Computed values

formula & space group & observed & method & volume [Å³/atom] \\
\hline
Cd$_2$ZnSeS$_2$ & Cmc2$_1$ & - & HSE & 24.6 \\
Cu$_2$In$_2$SSe$_3$ & C2 & - & GGA-PBEsol & 23.2 \\
GeSi4 & C2/m & - & PET-OMat-S (machine-learned potential) & 21.0 \\
LiCa$_4$Ga$_3$N$_6$ & Im$\bar{3}$m & - & HSE & 16.1 \\
Zn$_2$ZrO$_4$ & Pbam & - & GGA-PBEsol & 11.7 \\
zinc blende InBi & - & InBi (P4/nmm): volume 29.88 Å³/atom (diffraction) & r²SCAN & 38.6 \\
Ga$_3$AsS$_2$ & Immm & - & MS-PBEl & 18.3 \\
CaMgTe$_2$ & Cmcm & - & HSE & 32.1 \\